First-principles data

formula & space group & case & theory & remark & result & experimental value \\
\hline
monoclinic lutetium pyrosilicate & P2$_1$/m & neutral missing O atom (VO) (site 1 of 5), supercell size: 44 atoms & r2SCAN+rVV10 & - & calculated largest E$_g$ near the Fermi energy 4.008 eV; calculated gap between the highest occupied and lowest unoccupied levels 4.008 eV & undoped Lu2Si2O7 (C2/m): optical gap = 7.15 eV (10 K, exciton peak in synchrotron VUV luminescence excitation) \\
tetragonal Mn1 S4 Sc2 & I4$_1$/amd & - & DFT (PBEsol) & not the ground state & calculated largest E$_g$ near the Fermi energy 0.353 eV; calculated gap between the highest occupied and lowest unoccupied levels 0.353 eV & - \\
CuInW2O8 & P2 & - & HSE12 & - & calculated largest E$_g$ near the Fermi energy 2.369 eV; calculated gap between the highest occupied and lowest unoccupied levels 2.369 eV & - \\
monoclinic rubidium tetrachloroaurate & C2/c & - & rev-vdW-DF2 & - & calculated largest E$_g$ near the Fermi energy 2.036 eV; calculated gap between the highest occupied and lowest unoccupied levels 2.036 eV & optical gap = 2.37 eV (layered ABX4 type, monoclinic, powder absorption spectroscopy) \\
hexagonal Ba1 Li1 P1 & P$\bar{6}$m2 & Ba-site La (LaBa), 1 out of 8 & DFT (r2SCAN) & doubtful: the moment doesn't fit the electron count, so bands are partly filled on this k-mesh & calculated largest E$_g$ near the Fermi energy 0.807 eV; calculated gap between the highest occupied and lowest unoccupied levels 0.000 eV & - \\
scheelite-type zirconium germanate & - & - & SCAN & - & calculated largest E$_g$ near the Fermi energy 4.491 eV; calculated gap between the highest occupied and lowest unoccupied levels 4.491 eV & - \\
rhombohedral Al5 As1 P1 Sb3 & R3m & - & hybrid DFT (HSE06) & - & calculated largest E$_g$ near the Fermi energy 1.046 eV; calculated gap between the highest occupied and lowest unoccupied levels 1.046 eV & - \\
BaTiO3 & C2221 & As substituting for O (site 5 of 5), 1 in 18 & hybrid DFT (HSE06) & - & calculated largest E$_g$ near the Fermi energy 0.636 eV; calculated gap between the highest occupied and lowest unoccupied levels 0.000 eV & undoped BaTiO3 (perovskite, P4mm): band gap = 3.22 eV \\
monoclinic ordered Sc$_{0.2}$Al$_{0.8}$N & Cm & N-site O (ON) (site 4 of 5), 1 out of 15 & hybrid DFT (HSE06) & - & calculated largest E$_g$ near the Fermi energy 3.963 eV; calculated gap between the highest occupied and lowest unoccupied levels 0.000 eV & Sc0.2Al0.8N (wurtzite, P63mc): band gap = 5.4 eV (film, optical absorption) \\
tetragonal Cd1 O4 Rh2 & I4$_1$/amd & - & hybrid DFT (HSE06) & - & calculated largest E$_g$ near the Fermi energy 2.762 eV; calculated gap between the highest occupied and lowest unoccupied levels 2.762 eV & - \\
chalcopyrite cadmium germanium phosphide & - & - & WC & - & calculated largest E$_g$ near the Fermi energy 0.732 eV; calculated gap between the highest occupied and lowest unoccupied levels 0.732 eV & band gap = 1.72 eV (chalcopyrite) \\
monoclinic ordered MoSe$_{1.25}$Te$_{0.75}$ & Cm & Se-site S (SSe) (site 1 of 5), doped with 10% sulfur & r2SCAN+D3(BJ)-ATM & - & calculated largest E$_g$ near the Fermi energy 0.860 eV; calculated gap between the highest occupied and lowest unoccupied levels 0.860 eV & - \\
trigonal Pb2 Sr1 Te3 & P$\bar{3}$m1 & neutral Sr-on-Pb antisite (SrPb), supercell size: 24 atoms & GW (G₀W₀@r2SCAN) & - & calculated largest E$_g$ near the Fermi energy 2.073 eV; calculated gap between the highest occupied and lowest unoccupied levels 2.073 eV & - \\
trigonal Ba1 F6 K1 V1 & P3m1 & neutral Li interstitial defect (Li$_{i}$), supercell size: 27 atoms & PBE0 & - & calculated largest E$_g$ near the Fermi energy 2.630 eV; calculated gap between the highest occupied and lowest unoccupied levels 0.479 eV; total spin magnetic moment of the cell 7 μ_B; highest spin magnetic moment among all atomic sites 2.193 μ_B & - \\
orthorhombic ordered Sc$_{0.75}$In$_{0.25}$N & Cmmm & neutral In-on-Sc antisite (InSc) (site 3 of 3), supercell size: 32 atoms & CAM-B3LYP & - & calculated largest E$_g$ near the Fermi energy 5.037 eV; calculated gap between the highest occupied and lowest unoccupied levels 5.037 eV & - \\
cubic potassium tantalate & Pm$\bar{3}$m & K-site Sr (SrK), doped with 25% strontium & EV93 & - & calculated largest E$_g$ near the Fermi energy 2.663 eV; calculated gap between the highest occupied and lowest unoccupied levels 0.000 eV & undoped KTaO3 (Pm-3m): band gap = 3.6 eV (powder, diffuse reflectance absorption spectroscopy) \\
orthorhombic barium orthosilicate & Pnma & O-site S (SO) (site 2 of 3), 1 out of 16 & hybrid DFT (HSE06) & - & calculated largest E$_g$ near the Fermi energy 5.859 eV; calculated gap between the highest occupied and lowest unoccupied levels 5.859 eV & - \\
As1 P5 & - & sheet & sX-LDA & - & calculated largest E$_g$ near the Fermi energy 1.296 eV; calculated gap between the highest occupied and lowest unoccupied levels 1.296 eV & - \\
trigonal Ba1 O6 Ru1 Sb1 & P312 & neutral H interstitial defect (H$_{i}$), supercell size: 27 atoms & hybrid DFT (HSE06) & doubtful & calculated largest E$_g$ near the Fermi energy 1.067 eV & - \\
K4BeP2 & R-3m & As substituting for P, 1 in 14 & r2SCAN50 & - & calculated largest E$_g$ near the Fermi energy 3.853 eV; calculated gap between the highest occupied and lowest unoccupied levels 3.853 eV & - \\
tetragonal silicon disulfide & I$\bar{4}$2d & - & HSE03 & - & calculated largest E$_g$ near the Fermi energy 3.997 eV; calculated gap between the highest occupied and lowest unoccupied levels 3.997 eV & - \\
hexagonal Mg2 Mo3 O8 & P6$_3$mc & Mo-site Bi (BiMo), 1 out of 6 & hybrid DFT (HSE06) & - & calculated largest E$_g$ near the Fermi energy 0.794 eV; calculated gap between the highest occupied and lowest unoccupied levels 0.000 eV & - \\
wurtzite cadmium selenide & - & - & hybrid DFT (HSE06) & - & calculated largest E$_g$ near the Fermi energy 1.564 eV; calculated gap between the highest occupied and lowest unoccupied levels 1.564 eV & band gap = 1.74 eV (α, 298 K) \\
orthorhombic Ge9 Si5 & Imm2 & Ge-site P (PGe) (site 1 of 9), 1 out of 18 & DFT (r2SCAN) & - & calculated largest E$_g$ near the Fermi energy 0.349 eV; calculated gap between the highest occupied and lowest unoccupied levels 0.000 eV & - \\